compound  space group  system  expt.  theory  remark  result
NbO  Fm-3m  -  NbO (Pm-3m): density 7.3 g/cm³ (X-ray), cohesive energy 7.3 eV per atom (heat of atomization of crystalline solid)  DFT-r2SCAN  -  mass density 7.98 g/cm³; E_coh 6.05 eV/atom; DOS(EF) 0.444 per eV per atom
C2N2S2Sn  No. 2  -  optical gap 3.37 eV (powder, diffuse reflectance)  r2SCAN+rVV10  -  calculated Eg (direct) 2.70 eV
CaLi2O4Pd2  No. 12  -  -  DFT-r2SCAN  -  cell volume per atom 11.5 Å^3/atom
HgCd3Se4  C2/m  -  -  r2SCAN, of the electrons alone, at long wavelengths  -  Δn 0.672; refractive index 2.791
Cl3Cs  No. 166  -  -  DFT-r2SCAN  -  pressure derivative of the average refractive index (dn/dP) 58.74 10⁻³ per GPa; maximum acousto-optic figure of merit M2 for longitudinal waves 143.34 10⁻¹⁵ s³/kg; maximum Brillouin figure of merit n⁷p²/(ρv) 1276.5 10⁻⁹ m² s/kg
BDy3O9W  No. 173  -  -  DFT-r2SCAN  -  E_form -3.36 eV/atom
Li3Zn  Fm-3m  -  -  DFT-r2SCAN  -  hyperbolic window width ΔE 0.00 eV; C* (CIE L*C*h) 23; L* 97; a* (+ red, − green) -9; b* (yellowness/blueness) 21; lowest plasma energy Ep over electric-field directions 6.97 eV
AcIn3  Pm-3m  -  -  DFT-r2SCAN  -  magnetic moment 0.00 μ_B/atom
half-Heusler LiCdP  F-43m  -  -  DFT-PBEsol  -  direction-averaged CLTE (PBEsol, full QHA, T = 300 K) 16.8 ×10⁻⁶ K⁻¹; proportion of the positive thermal expansion contribution cancelled by negative-Grüneisen phonons at room temperature in PBEsol 0.0 %
TlTaBr5Cl3  P1  -  -  r2SCAN+rVV10  -  mass density 5.00 g/cm³; E_compound − E_competing phases 37 meV atom⁻¹; E_coh 3.24 eV/atom
alpha-CsI3Pb  No. 221  -  -  HSE06 with spin-orbit coupling  -  HSE06 band gap including spin–orbit coupling 0.41 eV; signed inversion gap at the HSE06 level (positive if normal, negative if inverted) 0.41 eV; topological gap (HSE06) 0.00 eV
Na3O4V  No. 31  -  -  r2SCAN, static, by perturbation theory  -  powder-averaged static SHG coefficient 0.65 pm/V; maximum static SHG coefficient for parallel polarizations 1.14 pm/V
BaLa2O10Ti3  No. 63  -  -  DFT-r2SCAN  without LO-TO splitting  top zone-centre optical mode 879 cm⁻¹
Cd2PoSe  No. 31  -  -  DFT-r2SCAN  -  mass density 6.39 g/cm³; E_compound − E_competing phases 20 meV atom⁻¹; E_coh 2.26 eV/atom; DOS(EF) 0.00 per eV per atom
AgIP8  No. 11  -  -  DFT-r2SCAN  -  cell volume per atom 24.3 Å^3/atom
Ba2GaO6Sb  No. 225  -  -  DFT-r2SCAN  -  largest principal effective mass of holes 1.90 m_e; separation ΔE between the top valence band and the next lower band at the hole band edge 0.00 eV; minimum energy separation to the next conduction band for states near the CBM 4.57 eV; minimum VB1–VB2 splitting over states near the VBM 0.00 eV; energy separation between the CBM and the opposite-spin conduction band edge 0.00 eV; absolute VBM offset between spin channels 0.00 eV
F2Li3Mg  No. 166  -  -  r2SCAN+rVV10  -  E_form -1.86 eV/atom
BeCaLi2N2  No. 113  -  -  DFT-r2SCAN  -  mass density 2.08 g/cm³; E_coh 3.95 eV/atom
Chevrel-phase KMo6S8  -  wavelength: 555, thickness: 200  -  DFT-r2SCAN  -  b* (yellowness/blueness) 2; C* (CIE L*C*h) 3; solar absorptivity of a planar surface 65 %; luminous transmittance in daylight (200 nm film) 1 %; hyperbolic window width ΔE 0.00 eV; polarised reflectance contrast ΔR at 555 nm 0 points
NaBaAu2Sb2  P-3m1  -  -  DFT-PBEsol  -  magnetic moment 0.00 μ_B/atom
BaNa4Sb2  No. 166  -  -  r2SCAN+rVV10  -  mass density 3.61 g/cm³; E_compound − E_competing phases 13 meV atom⁻¹; E_coh 2.53 eV/atom
RaBaBi  Imm2  -  -  r2SCAN+rVV10  -  mass density 6.80 g/cm³; E_coh 3.08 eV/atom
cubic BaNbO3  -  -  -  DFT-r2SCAN  -  lowest plasma energy Ep over electric-field directions 4.67 eV; solar absorptivity of a planar surface 38 %; plasmonic quality factor −ε1/ε2 at 633 nm 3.27; optical reflectivity at a wavelength of 633 nm 74 %; luminous transmittance in daylight (10 nm film) 97 %; polarised reflectance contrast ΔR at 633 nm 0 points
Cl2RbTl  No. 38  -  -  DFT-r2SCAN  -  E_form -1.69 eV/atom
KBaNbO4  Cmc21  -  -  DFT-r2SCAN  -  cell volume per atom 15.8 Å^3/atom
Ba5O6  No. 8  -  -  DFT-r2SCAN  -  largest squared coupling factor of the longitudinal thickness mode 17.9 %; maximum longitudinal piezoelectric coefficient d33 41.4 pC/N; maximum longitudinal piezoelectric stress coefficient 2.32 C/m²; maximum effective transverse piezoelectric coefficient e31,f 1.88 C/m²; highest longitudinal piezoelectric g constant 106.9 mV m/N; largest ratio of the squared effective piezoelectric coefficient e31,f to the absolute permittivity 10.2 GPa
Sr4IrPt3  P-3m1  -  -  r2SCAN+rVV10  -  mass density 8.65 g/cm³; E_compound − E_competing phases 81 meV atom⁻¹; E_coh 4.86 eV/atom; DOS(EF) 0.51 per eV per atom
CNNaSe  No. 160  wavelength: 1550  -  crystal optics for second-harmonic generation (r2SCAN's bands, shifted to HSE06's gap)  -  birefringence at 1550 nm 0.346; minimum phase-matchable second-harmonic wavelength λSH 307 nm
LiI·H2O  No. 25  -  LiI(H2O) (phase not stated): density 3.13 g/cm³  vdW-DF3-opt2  -  mass density 3.24 g/cm³; E_compound − E_competing phases 34 meV atom⁻¹
F5HfNa  No. 15  -  -  DFT-r2SCAN  -  magnetic moment 0.00 μ_B/atom
SrMgAs  I4/mmm  -  -  the learned potential PET-MAD, at its own relaxed structure and not DFT's  -  V0 (MLIP-relaxed structure) 25.15 Å^3/atom; E_f (MLIP energies, MLIP-relaxed geometries) -0.965 eV/atom; ΔE_MLIP vs. competing phases (all phases MLIP-relaxed) 106 meV atom⁻¹
HgO4Sc2  No. 227  -  -  DD-r2SCANH with spin-orbit coupling  -  difference between the lowest direct and fundamental band gaps (E_dir − Eg) in DD-r2SCANH 0.00 eV